compound & symmetry & case & method & V/N [Å³ per atom] & measured \\
\hline
I$_2$LuNbP$_2$ & Pm, No. 6 & (100) plane strained biaxially by +3% & PBE+D3(BJ) & 27.6 & - \\
InO$_6$Sr$_2$Ta & C2/m, No. 12 & (100) plane strained biaxially by +1% & PBE & 14.0 & unstrained InO6Sr2Ta (C2/m): volume = 13.61 Å³/atom (diffraction) \\